First-principles data

matlockite-type BaFI, (100) surface plane, 13.8 Å film by LAK (remark: doubtful: it includes the strain energy of another functional's geometry) → surface energy 0.41 J/m²
spinel GeCu2O4 [I41/amd] by HSE → computed widest gap near the Fermi level 3.185 eV, computed gap between filled and empty levels 3.185 eV, largest spin moment on one atom 0.762 μB; vs experiment: ordered moment = 0.89 μB (for Cu, 2 K, neutron powder diffraction)
InCuPd$_2$ [I4/mmm, #139], (100) surface plane, 8.1 Å film by optB88-vdW (remark: doubtful: it includes the strain energy of another functional's geometry) → surface energy 1.40 J/m²
Zn$_4$AuSr$_2$Ge$_3$ [C222, #21], point defect La$_\text{Sr}$, 1 in 6 by HSE → density of states within about 0.4 eV of the Fermi level 0.247 states/eV per atom
V$_2$Se [P4/nmm, #129], two-dimensional structure, 1 layer by rVV10 → work function 4.17 eV
SnMo$_3$S$_4$Se$_4$ [P3m1, #156] by HSE → density of states within about 0.4 eV of the Fermi level 0.097 states/eV per atom
Cu$_2$Zr$_2$GeSiP$_2$ [P$\bar{4}$m2, #115], neutral point defect P$_\text{Ge}$, 32-atom cell, from the pure elements by PET-OMAD-S (machine-learned potential) → formation energy -0.58 eV
CaRu2Ga3 [Cmcm], (110) surface, 12.1 Å film by GGA-PBEsol → density of states within about 0.2 eV of the Fermi level 0.596 states/eV per atom
Ni$_3$Mg$_2$B [R$\bar{3}$m, #166], neutral point defect B$_\text{Ni}$, 24-atom cell by r²SCAN-L → density of states within about 0.4 eV of the Fermi level 0.413 states/eV per atom
BaPdIn [C2/m], (001) surface, 17.1 Å film by r²SCAN → work function 2.23 eV
Hf2Nb2C3 [C2/m], (001) surface, 10.7 Å film by r²SCAN → surface energy 2.40 J/m²
InTi$_4$GeC$_2$ [P$\bar{6}$m2, #187], (11$\bar{2}$0) surface plane, 7.7 Å film by HISS (remark: doubtful: it includes the strain energy of another functional's geometry) → surface energy 2.47 J/m²